With DFT-r2SCAN, we obtain for CdHg2Zn2Se5 (cadmium mercury zinc selenide) (R3m, #160) an atomic volume of 26.6 Å3/atom.

Calculations on intermetallic Zr3RhPd2Al3 (P-62m, #189) with DFT-r2SCAN yield an atomic volume of 17.6 Å3/atom.

With DFT-HSE06, we obtain for LiAgHgSnS3Te (P1) an atomic volume of 25.9 Å3/atom.

With DFT-r2SCAN, we obtain for SrScCuTe3 (strontium scandium copper telluride) (P2_1/m, #11) an atomic volume of 29.1 Å3/atom.

With DFT-PBEsol, we obtain for BaLa2Ru6Sb6 (barium lanthanum ruthenium antimonide) (Fmmm, #69) (remark: doubtful: it relaxed to a cell whose proportions differ from the given one's by over 8%) an atomic volume of 22.0 Å3/atom.

With DFT-PBEsol, we obtain for intermetallic V6Mo2Mn (C2/m, #12) an atomic volume of 13.1 Å3/atom.

With DFT-PBEsol, we obtain for ScNbFeSi2 (scandium niobium iron silicide) (C2/m, #12) an atomic volume of 14.9 Å3/atom.

With r2SCAN+rVV10, we obtain for Ga5BN6 (P-62m, #189) an atomic volume of 12.4 Å3/atom.

Calculations on CuCNSe (Cmc2_1, #36) with PET-OMAD-S (machine-learned potential) yield an atomic volume of 19.1 Å3/atom.

With DFT-PBEsol, we obtain for BaW2O6 (barium tungsten oxide) (P-31m, #162) an atomic volume of 15.3 Å3/atom.

Calculations on ordered Si0.5Ge0.5S (C2, #5) with HSE06+D3 yield an atomic volume of 25.5 Å3/atom.

Calculations on VPd (P4/nmm) with DFT-r2SCAN yield an atomic volume of 14.1 Å3/atom.

With Stillinger-Weber (force field), we obtain for Cd3HgS3Se (Cm) an atomic volume of 25.6 Å3/atom.

With DFT-PBEsol, we obtain for intermetallic Zr4CoNi (I422, #97) an atomic volume of 17.6 Å3/atom.

With MACE-MPA-0 (machine-learned potential), we obtain for intermetallic YNi4GaAl2 (R-3m, #166) an atomic volume of 14.7 Å3/atom.

With rev-vdW-DF2, we obtain for HfNbSnS6 (hafnium niobium tin sulfide) (P312, #149) an atomic volume of 22.0 Å3/atom.

With DFT-PBEsol, we obtain for ordered K0.5Na2.5As (Immm, #71) an atomic volume of 30.5 Å3/atom.

With MACE-MPA-0 (machine-learned potential), we obtain for A15 Ta3Pt an atomic volume of 17.1 Å3/atom.

With DFT-PBEsol, we obtain for Sr2Pt2SiGe5 (Amm2, #38) an atomic volume of 19.9 Å3/atom.

Calculations on NdOBr (P4/nmm, #129) with r2SCAN+D3(BJ) (remark: doubtful: the cells may be in different spin or electronic states, so their differences needn't come from the stated change) yield an atomic volume of 20.2 Å3/atom. Measurements on NdOBr (P4/nmm) find a volume of 20.49 Å³/atom (diffraction).

With DFT-r2SCAN, we obtain for intermetallic BaAu2Ga2 (I4/mmm, #139) an atomic volume of 23.2 Å3/atom.

With DFT-HSE06, we obtain for Cu2CdGeS3Se (Cm, #8) an atomic volume of 20.9 Å3/atom.

With DFT-r2SCAN, we obtain for Ta2RuN3 (tantalum ruthenium nitride) (P-62m, #189) an atomic volume of 11.0 Å3/atom.

Calculations on CuNi2In (Cmcm) with SevenNet-l3i5 (machine-learned potential) yield an atomic volume of 13.3 Å3/atom.

With DFT-r2SCAN, we obtain for NiGe (P4/nmm) an atomic volume of 13.0 Å3/atom. Experimentally, NiGe (Pnma) has a volume of 13.40 Å³/atom (diffraction).

With DFT-r2SCAN, we obtain for intermetallic HfPd2Cu (P4/mmm, #123) an atomic volume of 15.6 Å3/atom.

With PET-OMAD-S (machine-learned potential), we obtain for Ti15In6BiAs2 (titanium indium bismuth arsenide) (Fmmm, #69) an atomic volume of 17.3 Å3/atom.

With MACE-MPA-0 (machine-learned potential), we obtain for B2 PtAl an atomic volume of 14.6 Å3/atom.

Calculations on Al2PAs (P4/mmm) with GFN1-xTB (tight binding) yield an atomic volume of 16.7 Å3/atom.

With rSCAN, we obtain for SnPbSeTe (I-4m2, #119) an atomic volume of 31.2 Å3/atom.

Calculations on intermetallic PdAu6Al (Fmmm, #69) with DFT-PBEsol yield an atomic volume of 16.3 Å3/atom.

Calculations on ordered Mg0.5Zn0.5O (Pmma, #51) with DFT-HSE06 yield an atomic volume of 9.5 Å3/atom.